Compound  Space group  System  Theory  Remark  Result  measured
NiSe  -  two-dimensional structure, +4% in-plane biaxial strain  r2SCAN meta-GGA  -  work function 4.81 eV  -
LuScSi2O7  C2  in the YLuSi2O7 lattice  DFT (PBE)  -  me* 2.72 m₀  -
VSnSe4  -  two-dimensional structure, in-plane uniaxial ε = +2%, ⊥ shortest lattice translation, other dimensions kept constant  WC  doubtful  spin polarization near EF 54.03 %; maximum site-projected spin moment 1.067 μB  -
CaI2  Pnnm  -  DFT (PBEsol)  -  formation energy per atom -1.80 eV atom⁻¹  CaI2 (CdI2 type, P-3m1): formation enthalpy -127.8 kcal/mol (298 K)
B11 ZrAg  P4/nmm  -1% biaxial strain in the (100) plane  PET-OMAD-S (machine-learned potential)  -  average volume per atom 19.3 A^3/atom  unstrained ZrAg (P4/nmm): volume 19.85 Å³/atom (diffraction)
PbCd2SSe2  P-3m1  (0001) biaxial strain, ε = +3.6%  AM05  -  energy difference ΔE with respect to the unstrained lattice 16.45 meV/atom; mean in-plane stress (negative in compression) 3.123 GPa  -
PtAgCuAl  F-43m  -  MS2  -  average volume per atom 14.4 A^3/atom  -
HfSn2Te3S2Se  -  sheet, -0.5% biaxial strain in its plane  PET-MAD-S 1.6 (machine-learned potential)  -  energy difference ΔE with respect to the unstrained lattice 0.463 meV/atom; average in-plane stress (tensile positive) -0.339 N/m  -
GaAl2As2P  Cm  +2.4% uniaxial strain along [100]  HSE06@PBE  -  calculated minimum direct band gap 2.166 eV  -
AlB2As3  Cmcm  -  r2SCAN+rVV10  -  calculated minimum direct band gap 0.842 eV  -
cubic KTaO3  -  -  DFT-LDA  -  average volume per atom 12.3 A^3/atom  volume 12.69 Å³/atom (298 K, diffraction)
MgLa2O4  I4/mmm  -  MACE-MPA-0 (machine-learned potential)  -  average volume per atom 13.8 A^3/atom  -
ScTaO4  P-4m2  -  HSE06 hybrid DFT  -  calculated minimum direct band gap 4.535 eV  -
AuIn  R-3m  -  r2SCAN+rVV10  doubtful: it relaxed to a cell whose proportions differ from the given one's by over 8%  density of states within about 0.2 eV of the Fermi energy 0.340 states/eV per atom; mean Fermi speed 13.53 10⁵ m/s  -
MgS  P63mc  -  DFT-LDA  -  calculated minimum direct band gap 3.083 eV  -
Mo2Ru2CN3  P3m1  at 12 GPa  r2SCAN meta-GGA  -  average volume per atom 9.9 A^3/atom  -